Calculated properties

WC-type MoC, +3% biaxial strain parallel to (10$\bar{1}$0) | DFT-LDA | density of states within about 0.2 eV of the Fermi level 0.222 states/eV per atom | mean Fermi velocity 5.282 10⁵ m/s | energy relative to the unstrained cell 45.30 meV/atom | mean in-plane stress, positive in tension 23.16 GPa
Sc4As3S (Cmmm) | GGA-PBEsol | density of states within about 0.2 eV of the Fermi level 0.233 states/eV per atom | shear modulus (Hill average) 63.21 GPa | Young's modulus (Hill average) 155.5 GPa | Poisson's ratio (Hill average) 0.230 | longitudinal speed of sound in a polycrystal 6.168 km/s | transverse speed of sound in a polycrystal 3.653 km/s
hexagonal Pd$_6$InSb (P$\bar{6}$m2, #187) | MS2 | density of states within about 0.2 eV of the Fermi level 0.386 states/eV per atom
tetragonal HfTa$_2$NbC$_4$ (P4/mmm, #123) | GGA-PBEsol | density of states within about 0.2 eV of the Fermi level 0.315 states/eV per atom | shear modulus (Hill average) 216.7 GPa | Young's modulus (Hill average) 528.0 GPa | elastic constant C11 577.9 GPa | elastic constant C12 224.4 GPa | elastic constant C13 129.0 GPa
tetragonal Sr$_2$Cr$_3$As$_2$O$_2$ (I$\bar{4}$m2, #119) | r2SCAN+rVV10 | density of states within about 0.2 eV of the Fermi level 0.330 states/eV per atom | spin polarisation near the Fermi level 21.21 % | largest spin moment on one atom 3.344 μB [observed: Sr2Cr3As2O2 (I4/mmm): ordered moment = 3.1 μB (for Cr, 4 K, neutron powder diffraction)]
cubic ZrRh$_2$ (Fd$\bar{3}$m, #227) | r²SCAN | density of states within about 0.2 eV of the Fermi level 0.989 states/eV per atom
tetragonal Hf$_5$W (P4/mmm, #123) | HISS | density of states within about 0.2 eV of the Fermi level 1.027 states/eV per atom | shear modulus (Hill average) 50.99 GPa | Young's modulus (Hill average) 133.7 GPa | elastic constant C11 206.1 GPa | elastic constant C12 65.24 GPa | elastic constant C13 97.76 GPa
BaAl5 (P6/mmm) | HSE | density of states within about 0.2 eV of the Fermi level 0.432 states/eV per atom
rhombohedral ScNbP$_2$ (R$\bar{3}$m, #166), using the ScZrP$_2$ cell parameters | HSE | density of states within about 0.2 eV of the Fermi level 0.336 states/eV per atom | mean Fermi velocity 5.370 10⁵ m/s
rhombohedral Ba$_2$Mg$_3$Ag (R$\bar{3}$m, #166) | r²SCAN | density of states within about 0.2 eV of the Fermi level 0.895 states/eV per atom | Drude plasma energy (mean over directions) 3.187 eV | Drude plasma energy (in the basal plane) 3.062 eV | Drude plasma energy (along c) 3.422 eV | resistivity times mean free path, ρλ (mean over directions) 21.01 10⁻¹⁶ Ω m² | resistivity times mean free path, ρλ (in the basal plane) 23.45 10⁻¹⁶ Ω m²
Co2FeZn (P4/mmm) | r2SCAN+SOC | density of states within about 0.2 eV of the Fermi level 0.516 states/eV per atom | largest spin moment on one atom 2.990 μB | largest orbital moment on one atom, in size 0.059 μB
B2 IrAl (Pm-3m), +2.25% biaxial strain in the (110) plane | HSE | density of states within about 0.2 eV of the Fermi level 0.176 states/eV per atom | mean Fermi velocity 4.178 10⁵ m/s | energy relative to the unstrained cell 19.27 meV/atom | mean in-plane stress, positive in tension 9.757 GPa